Formula, Symmetry, System, Functional, Remark, Result, experiment
cobalt monoboride, #62, -1.6% biaxial strain in the (001) plane, PBEsol, without LO-TO splitting, ω_max(Γ) 761 cm^-1, -
Nb3Sb, #223, -1.2% biaxial strain in the (110) plane, PBEsol, -, electron-phonon resistivity at 300 K 54.5 uOhm cm, "unstrained Nb3Sb (Pm-3n): resistivity 70 μΩ cm (single crystal, 295 K, spot-welded leads)"
In4N2PAs, #156, -, PBEsol, -, average volume per atom 20.6 Å³ per atom, -
NiIr2, #164, -2% uniaxial strain along [11-20], PBEsol, -, average volume per atom 12.9 Å³ per atom, -